Computed values

We ran AK13 on K5AgO2Se [P4/mmm] and found that its computed minimum vertical band gap is 3.727 eV.
We ran HISS on Al1 B6 P1 Sb6 [Imm2] and found that its computed E_gap is 1.41 eV.
When Co1 Nb1 Ta1 Ti1 [F-43m] is calculated with LDA (remark: doubtful), the average Fermi velocity is 2.697 10⁵ m/s.
When C1 O1 Se1 [R3m] (on the lattice of COS) is calculated with HSE06+D3, the elastic stiffness constant C13 is 2.37 GPa, the elastic stiffness constant C33 is 43.34 GPa, the elastic stiffness constant C44 is 2.32 GPa and the Poisson's ratio (Voigt–Reuss–Hill average) is 0.286.
When LaInS2 [R-3m] is calculated with GGA-PBEsol, the K0 is 44 GPa.
When TlCrO2Cl2 [Pmm2] (spins ferromagnetic) is calculated with PBE0, the maximum atom-resolved spin moment is 2.669 Bohr magnetons.
When Ni4 Pd1 Pt1 Ru2 [Pmm2] (on the lattice of Fe2PtPdNi4) is calculated with r²SCAN, the near-Fermi-level density of states (DOS, window half-width ≈ 0.2 eV) is 1.560 states/eV per atom.
We ran r²SCAN on Ca1 Cl6 In1 [Fm-3m] and found that its near-Fermi-level density of states (DOS, window half-width ≈ 0.2 eV) is 1.165 states/eV per atom, its G_VRH is 8.71 GPa, its VRH Young's modulus is 23.68 GPa, its elastic stiffness constant C11 is 68.36 GPa, its elastic stiffness constant C12 is 7.78 GPa and its elastic stiffness constant C44 is 2.43 GPa.
When Co5 Ti1 [F-43m] (+2.25% biaxial strain in the (001) plane) is calculated with GGA-PBEsol (remark: doubtful), the calculated density is 8.172 g/cm3, the mean nearest-neighbour distance is 2.404 Å, the minimum distance from Co to its nearest neighbors is 2.281 Å, the distance from cobalt to the furthest atom in its first coordination sphere is 2.829 Å and the strain perpendicular to the (001) plane is -2.111 %.
When Fe1 Ga1 Mn1 W1 [P-42m] is calculated with LDA, the computed E_gap is 0.00 eV.
We ran LDA on In3 S1 Se2 [P3m1] (remark: doubtful: the gap is so narrow that the bands may be inverted) and found that its electron effective mass m* is 0.07 mₑ.
When Co1 Ni2 Se4 [C2/m] (+0.5% biaxial strain in the (010) plane) is calculated with MACE-MPA-0 (machine-learned potential), the volume per atom is 16.7 Å^3/atom.
When ordered HfSnS2.5Se1.5 [P3m1] is calculated with rev-vdW-DF2, the formation energy is -1.00 eV per atom.
We ran HSE12s on La3 Lu1 O9 Y2 [P3m1] (-2.25% biaxial strain in the (10-10) plane, other dimensions held) and found that its computed minimum vertical band gap is 5.261 eV.
We ran PET-OMat-S+D3(BJ) (machine-learned potential) on niobium pentaiodide [P-1] (at 6 GPa) and found that its volume per atom is 30.0 Å^3/atom. Experiment gives NbI5 (P-1) at ambient pressure a volume of 37.95 Å³/atom (diffraction).
When Co2B [I4/mcm] (+1% uniaxial strain along [110], other dimensions held) is calculated with GGA-PBEsol, the mean nearest-neighbour distance is 2.106 Å, the minimum distance from Co to its nearest neighbors is 2.108 Å and the distance from cobalt to the furthest atom in its first coordination sphere is 2.660 Å.
When Au2MnGeSe4 [I-42m] is calculated with LDA, the magnetization M is 0.60 μ_B/atom.
We ran r²SCAN on ordered Hf0.5Ti0.5Zn2Al3 [I-42m] and found that its formation energy is -0.13 eV per atom.
When Hf1 Hg1 Zr4 [P4/mmm] (on the lattice of HfZr4Zn) is calculated with r²SCAN, the near-Fermi-level density of states (DOS, window half-width ≈ 0.2 eV) is 1.240 states/eV per atom, the G_VRH is 26.66 GPa, the VRH Young's modulus is 74.06 GPa, the elastic stiffness constant C11 is 158.1 GPa, the elastic stiffness constant C12 is 63.15 GPa and the elastic stiffness constant C13 is 115.6 GPa.
We ran BEEF-vdW on Co1 Rh5 Sc4 Sn4 [Pm] (remark: doubtful: it includes the strain energy of another functional's geometry) and found that its formation energy is -0.77 eV per atom.
We ran r²SCAN on Co1 Ge1 Mn1 Rh1 [F-43m] (+1% uniaxial strain along [111]) and found that its magnetization M is 1.26 μ_B/atom. Experiment gives Co1 Ge1 Mn1 Rh1 (LiMgPdSn-type (Y-type) cubic Heusler, F-43m) a saturation moment per atom of 1.225 μB (5 K, vibrating sample magnetometry up to 50 kOe).
When Bi2 La1 Li2 Na1 [P-3m1] is calculated with r²SCAN, the elastic-constant Debye temperature TD is 241.1 K.
We ran r²SCAN on ordered Mo0.5W0.5N2 [P-6m2] (+2% biaxial strain in the (11-20) plane) and found that its computed E_gap is 1.01 eV.
When CaPuO4 [R-3m] is calculated with r²SCAN, the volume per atom is 12.6 Å^3/atom.